Simulation summary

| Compound | Symmetry | System | experiment | Functional | V/N [Å^3/atom] |
|---|---|---|---|---|---|
| InSn4 | P6/mmm | - | - | DFT-r2SCAN | 27.3 |
| BaSb | P-62m | - | - | r²SCAN+rVV10 | 42.9 |
| RbNdBeO3 | P6_3/mmc | - | - | DFT-r2SCAN | 15.7 |
| iron(II) sulphate (FeSO4) | Cmcm | - | FeSO4 (Pnma): volume 11.81 Å³/atom (293 K, diffraction) | DFT-PBEsol | 11.1 |
| Hf4TaNb3O18 | P1 | no spin | - | r²SCAN+rVV10 | 10.2 |
| Mn3F8 | P-1 | - | - | r²SCAN+U | 12.6 |
| Ca4CoO5 | C2/m | - | - | r²SCAN+U | 12.9 |
| NaTl2ScF6 | Fm-3m | - | - | DFT-r2SCAN | 15.8 |
| MgVO3 | R-3 | - | MgVO3 (Cmmm): volume 13.88 Å³/atom (diffraction) | DFT-PBEsol | 9.8 |
| Li2BaZn2O4 | P4/m | - | - | DFT-r2SCAN | 12.1 |
| europium monotelluride (EuTe) | P6_3/mmc | - | EuTe (Fm-3m): volume 35.68 Å³/atom (diffraction) | r²SCAN+rVV10 | 35.1 |
| BiOsO4 | P2/c | - | - | DFT-r2SCAN | 13.0 |
| La2YP2 | I4mm | - | - | DFT-r2SCAN | 29.9 |
| CsNb3Sb5 | P6/mmm | - | - | DFT-PBE | 31.5 |
| Tl3TaS4 | R3c | - | Tl3TaS4 (I-43m): volume 28.20 Å³/atom (diffraction) | DFT-r2SCAN | 32.0 |
| CuScS2 | P3m1 | - | volume 18.40 Å³/atom (diffraction) | HSEsol | 17.8 |